Calculated properties

1. PbSnO3 (space group P4mm): r2SCANh calculated lowest direct band-gap energy E_dir 3.501 eV [measured: PbSnO3 (Fd-3m): band gap 2.8 eV (powder, UV-vis diffuse reflectance)]